Calculated properties

According to PBEsol, sinoite (disilicon dinitride oxide) (+1.6% biaxial strain in the (100) plane, other dimensions held) has a strain energy of 5.978 meV/atom and an average in-plane normal stress (+ tensile, − compressive) of 5.028 GPa.

At the optPBE-vdW level, Hf₃SeS₅ (R3, rhombohedral) shows a calculated minimum direct band gap of 1.531 eV. In the lab, Hf3SeS5 (alloy, P-3m1) shows a band gap of 1.73 eV (300 K, optical absorption edge).

According to SevenNet-0 (machine-learned potential), Cs₂K₂ZnP₂ (R3̄m, rhombohedral) has a bulk modulus B of 13 GPa.

According to r2SCAN, Co₂ZnSn (Fm3̄m, cubic) (+1.6% biaxial strain in the (110) plane) has a DOS within ~0.2 eV of EF of 0.536 states/eV per atom, a mean magnitude of the group velocity on the Fermi surface of 5.436 10⁵ m/s, a spin polarization near EF of -8.70 %, a maximum spin magnetic moment on a single atom of 0.784 μB, a strain energy of 5.974 meV/atom and an average in-plane normal stress (+ tensile, − compressive) of 4.234 GPa.

At the vdW-DF-C09 level, powellite (calcium molybdenum oxide) (+0.5% biaxial strain in the (110) plane) shows a mean atomic volume of 12.7 Å3/atom. In experiments on unstrained CaMoO4 (I41/a), the volume is 12.99 Å³/atom (298 K, diffraction).

At the PBEsol level, BaSnO3 (R-3c) (remark: doubtful) shows a zero-frequency electronic refractive index (directional average) of 2.228. Measurements on BaSnO3 (Pm-3m) find a refractive index of 2.35 (single crystal, at 355 nm, melt-grown, ellipsometry).

At the r2SCAN level, Hg₃MgSe₄ (R3m, rhombohedral) (remark: without LO-TO splitting) shows a highest Γ-point phonon frequency of 283 cm^-1.

According to PBEsol, Ga5P3Sb2 (I-4m2) has a bulk modulus B of 69 GPa.

At the PBEsol level, SrPt₂Cd₃ (P6/mmm, hexagonal) shows a bulk modulus B of 90 GPa.

At the PET-OMAD-S (machine-learned potential) level, MgHg₄SeTe₄ (Imm2, orthorhombic) shows a mean atomic volume of 33.0 Å3/atom.

At the r2SCAN+D4 level, cinnabar (mercury(II) sulfide) shows a calculated minimum direct band gap of 1.769 eV. In the lab, it shows a band gap of 2.0 eV (hexagonal, 300 K).

According to PBEsol, MgZn₂S₂Te (Imm2, orthorhombic) (remark: without LO-TO splitting) has a highest Γ-point phonon frequency of 343 cm^-1.

At the LDA level, MgAgIn (F-43m) shows a DOS within ~0.2 eV of EF of 0.390 states/eV per atom, a mean magnitude of the group velocity on the Fermi surface of 11.13 10⁵ m/s, a G_Hill of 18.95 GPa, an aggregate Young's modulus Y (VRH) of 51.96 GPa, a single-crystal elastic constant C11 of 89.95 GPa and a single-crystal elastic constant C12 of 55.55 GPa.

According to PET-OMAD-S (machine-learned potential), TaNbAsSb (Pc) has a lowest Γ-point phonon frequency excluding acoustic modes (imaginary reported as negative) of 77.93 cm^-1.

At the HISS level, KCl2 (C2/m) shows a lowest Γ-point phonon frequency excluding acoustic modes (imaginary reported as negative) of 42.71 cm^-1.

According to r2SCAN, Cu₂InGaSe₄ (I4̄, tetragonal) has a lowest Γ-point phonon frequency excluding acoustic modes (imaginary reported as negative) of 60.52 cm^-1.

According to PET-OMAD-S (machine-learned potential), Ba₂CaSbBr₂Cl (P4/mmm, tetragonal) has a G_Hill of 14.85 GPa, an aggregate Young's modulus Y (VRH) of 37.69 GPa, a single-crystal elastic constant C11 of 59.64 GPa, a single-crystal elastic constant C12 of 7.02 GPa, a single-crystal elastic constant C13 of 8.20 GPa and a single-crystal elastic constant C33 of 81.24 GPa.

According to PBEsol+SOC, Y₂Co₂RhPb (C2/m, monoclinic) has a DOS within ~0.2 eV of EF of 1.002 states/eV per atom, a maximum spin magnetic moment on a single atom of 0.482 μB and a max. abs. orbital moment on a single atom of 0.059 μB.

At the optB86b-vdW level, CaZrIr₂ (P4/mmm, tetragonal) (-4.5% biaxial strain in the (001) plane) shows a mean atomic volume of 17.8 Å3/atom.

According to r2SCAN+rVV10, HgGaBr (P3m1, trigonal) (on the lattice of HgGaCl) has a DOS within ~0.2 eV of EF of 0.074 states/eV per atom.

At the r2SCAN level, NaAlPH (P6₃mc, hexagonal) shows a mean atomic volume of 17.3 Å3/atom.

At the PET-MAD-S 1.6 (machine-learned potential) level, Y2NbVO8 (I-4) shows a mean atomic volume of 12.2 Å3/atom.

According to PBEsol+SOC, Mo₂IrRh (P4/mmm, tetragonal) (+1.6% biaxial strain in the (001) plane) has a DOS within ~0.2 eV of EF of 0.541 states/eV per atom and a mean magnitude of the group velocity on the Fermi surface of 6.552 10⁵ m/s.

At the PET-OMat-S (machine-learned potential) level, CeAu₂Al (Fm3̄m, cubic) (remark: doubtful: the cell is unstable against strain in DFT) shows a single-crystal elastic constant C11 of 111.3 GPa, a single-crystal elastic constant C12 of 75.31 GPa and a single-crystal elastic constant C44 of -17.61 GPa.